{"formula": "ZnS", "sg": "P3m1, no. 156", "experiment": "ZnS (16-layer polytype, P63mc): volume = 19.78 Å³/atom (diffraction)", "xc": "MACE-MPA-0+D3(BJ) (machine-learned potential)", "atomic volume [Å^3/atom]": 19.5}
{"formula": "Al4NAs3", "sg": "Amm2, no. 38", "xc": "SevenNet-l3i5 (machine-learned potential)", "atomic volume [Å^3/atom]": 19.5}
{"formula": "WC-type MoN", "experiment": "MoN (P63mc): volume = 10.01 Å³/atom (diffraction)", "xc": "LDA", "atomic volume [Å^3/atom]": 9.8}
{"formula": "Ni2CoPd", "sg": "P-6m2, no. 187", "xc": "PET-OMat-S (machine-learned potential)", "formation energy [eV per atom]": 0.06}
{"formula": "InNaS2", "sg": "Pna2_1, no. 33", "xc": "PBE+D3", "effective mass of electrons [mₑ]": 0.30}
{"formula": "Ga", "sg": "Cmce, no. 64", "case": "+3.6% isotropic strain within the (100) plane", "experiment": "unstrained Ga (Cmce): volume = 19.59 Å³/atom (diffraction)", "xc": "GGA-PBE", "atomic volume [Å^3/atom]": 21.2}
{"formula": "SrHfP2", "sg": "R-3m", "case": "at 2 GPa", "xc": "GGA-PBEsol", "unit cell dimension a [Å]": 3.820, "unit-cell parameter c [Å]": 20.29, "D_calc [g/cm3]": 6.375, "average nearest-neighbor distance ⟨dNN⟩ [Å]": 2.707, "shortest center-to-vertex distance in the Hf coordination polyhedron [Å]": 2.627, "maximum first-shell bond length around hafnium [Å]": 2.627}
{"formula": "orthorhombic SnSrO3", "sg": "Pnma, no. 62", "experiment": "volume = 13.13 Å³/atom (diffraction)", "xc": "MACE-MPA-0 (machine-learned potential)", "atomic volume [Å^3/atom]": 13.7}
{"formula": "AlGa4N5", "sg": "R-3m, no. 166", "case": "in the Sc4AlN5 lattice", "experiment": "Al0.2Ga0.8N (alloy, wurtzite, P63mc): band gap = 3.88 eV (film, 295 K, optical transmission)", "xc": "BLYP", "theoretical electronic band gap [eV]": 0.00}
{"formula": "NiFe3B4", "sg": "Cm, no. 8", "xc": "MACE-MPA-0 (machine-learned potential)", "bulk modulus [GPa]": 233}
{"formula": "ZrSrO3", "sg": "R3m, no. 160", "xc": "GGA-PBEsol", "direction-averaged hole mass mh (harmonic mean) [mₑ]": 1.326}
{"formula": "MoTe4Br", "sg": "P-1, no. 2", "case": "under 2 GPa", "xc": "MACE-MPA-0+D3(BJ) (machine-learned potential)", "remark": "doubtful", "atomic volume [Å^3/atom]": 26.7}
{"formula": "PbAs2O6", "sg": "P-31m", "xc": "MACE-MPA-0 (machine-learned potential)", "second-order elastic constant C44 [GPa]": 39.18, "polycrystalline Poisson's ratio ν (Hill average)": 0.284, "aggregate compressional wave velocity VP [km s⁻¹]": 5.268, "vt (polycrystal) [km s⁻¹]": 2.894, "Debye temperature from elastic constants [K]": 405.1}
{"formula": "Sn2SbS2Br3", "sg": "Cmc21", "xc": "GGA-PBE", "effective mass of electrons [mₑ]": 0.35}
{"formula": "WZr3HfC5", "sg": "R3m, no. 160", "case": "-1.5% [11-20] uniaxial strain", "xc": "GGA-PBEsol", "DOS within ~0.2 eV of EF [states/eV per atom]": 0.232, "E(ε) − E(0) [meV per atom]": 3.836, "applied uniaxial stress (σ > 0 for tension) [GPa]": -6.853}
{"formula": "ZnSiN2", "sg": "R3m, no. 160", "case": "+1% isotropic strain within the (0001) plane", "xc": "GGA-PBE", "out-of-plane strain normal to (0001) [%]": -0.469}